First-principles data

Task: estimate the PBE result for FeRu (Pm-3m) (+2% biaxial strain parallel to (001), zero out-of-plane strain).
Answer: magnetic moment per atom 0.00 μB per atom

Task: estimate the SevenNet-0+D3(BJ) (machine-learned potential) result for glaserite-type K3NaSe2O8 (P-3m1).
Answer: isotropic shear modulus μ (Hill approximation) 18.57 GPa, Hill-averaged Young's modulus 47.13 GPa, C11 59.78 GPa, C12 24.45 GPa, C13 14.83 GPa and C33 79.19 GPa

Task: estimate the PBE result for fluorite-type F2Hg (lattice parameters set to CdF2 values).
Answer: isotropic shear modulus μ (Hill approximation) 19.43 GPa, Hill-averaged Young's modulus 55.54 GPa, C11 178.5 GPa, C12 107.3 GPa and C44 12.64 GPa

Task: estimate the PET-OMAD-S (machine-learned potential) result for C2Ge3Sn5 (I-4m2).
Answer: isotropic shear modulus μ (Hill approximation) 29.87 GPa, Hill-averaged Young's modulus 78.63 GPa, C11 117.8 GPa, C12 41.45 GPa, C13 56.55 GPa and C33 97.36 GPa

Q: What does r2SCAN give for VWO5 (Pmn21) (+1.2% biaxial strain in the (001) plane)?
A: The V/N is 13.1 A^3/atom.

Q: What does r2SCAN give for CdS2Zn (P-4m2) (uniaxially strained by -4.5% along [100])?
A: The lowest zone-center optical phonon frequency (negative if imaginary) is 68.13 cm⁻¹.

Task: estimate the PBE result for Ag3Cd (Pnnm) (-1% (100) biaxial strain).
Answer: V/N 18.6 A^3/atom

Q: What does PBEsol give for O5SnW (Pmc2_1) (+3% (100) biaxial strain) (remark: doubtful)?
A: The shortest O nearest-neighbour distance is 1.744 Å.

Q: What does PBE+SOC give for H2NaRb (P4/mmm) (remark: doubtful)?
A: The reciprocal of the direction-averaged inverse hole effective mass is 0.885 mₑ.

Q: What does PBE give for ScNbSiGe (Pmc21) (remark: doubtful: it includes the strain energy of another functional's geometry)?
A: The E_f is -0.61 eV/atom.

Q: What does PBE give for α-F2Pb (-0.5% (010) biaxial strain)?
A: The reciprocal of the direction-averaged inverse hole effective mass is 1.633 mₑ.

Q: What does HSE06@PBE give for GeO8SiSn4 (P3m1)?
A: The calculated smallest direct gap is 2.336 eV.

Q: What does PBE give for Ag9AuIn2 (Cmmm) (under 12 GPa)?
A: The calculated E_gap is 0.00 eV.

Task: estimate the PBEsol result for pyrite-type As2Pt (remark: without LO-TO splitting).
Answer: highest phonon wavenumber at q = 0 (without LO–TO splitting) 280 cm⁻¹

Task: estimate the MACE-MPA-0 (machine-learned potential) result for NbS5Ta (Cm).
Answer: E_f -0.64 eV/atom

Q: What does PBEsol give for GeO8TiZr2 (Cm) (-3.6% biaxial strain parallel to (010), zero out-of-plane strain)?
A: The E_strain is 48.52 meV atom⁻¹ and the average in-plane normal stress (+ tensile, − compressive) is -17.68 GPa.

Task: estimate the r2SCAN+rVV10 result for BN (P-6m2) (-2.4% biaxial strain in the (0001) plane, other dimensions held) (remark: without LO-TO splitting).
Answer: highest phonon wavenumber at q = 0 (without LO–TO splitting) 1505 cm⁻¹
As measured, unstrained BN (hexagonal, AA' stacking, P63/mmc) has a highest zone-centre phonon of 1367 cm⁻¹ (infrared spectroscopy).

Q: What does r2SCAN give for Co3Ge2SiTi3 (P-6) (under 12 GPa)?
A: The near-Fermi-level density of states (DOS, window half-width ≈ 0.2 eV) is 0.641 states/eV per atom.

Q: What does PET-OMat-S (machine-learned potential) give for AgZr (R-3m)?
A: The incompressibility is 84 GPa.

Task: estimate the PBEsol result for NaMgF3 (Cmcm).
Answer: crystal density 3.135 g/cm^3, nearest-neighbor distance averaged over all atoms 2.049 Å, lattice constant a 2.998 Å, b-axis lattice constant 10.04 Å, cell length c 7.344 Å and min. NN distance for Mg 1.971 Å
Experiment gives NaMgF3 (neighborite, Pnma) a density of 3.06 g/cm³ (calculated from lattice constants, X-ray cell).

Q: What does PBE give for CdO4Zn3 (Cm)?
A: The electron effective mass is 0.09 mₑ.

Task: estimate the PET-OMat-S (machine-learned potential) result for AlInN5Sc3 (Imm2) (+1.5% (001) biaxial strain).
Answer: E_strain 6.760 meV atom⁻¹ and average in-plane normal stress (+ tensile, − compressive) 6.225 GPa

Q: What does r2SCANh give for rock-salt AlN?
A: The calculated smallest direct gap is 7.165 eV.
As measured, AlN (F-43m) has a smallest direct gap of 5.93 eV (film, spectroscopic ellipsometry).

Q: What does PBE give for BaHf2O6Sr (Pmm2) (+3.6% uniaxial deformation along [001], cell otherwise fixed)?
A: The nearest-neighbor distance averaged over all atoms is 2.225 Å, the shortest Ba nearest-neighbour distance is 2.925 Å and the longest Ba bond length in the first coordination shell is 3.149 Å.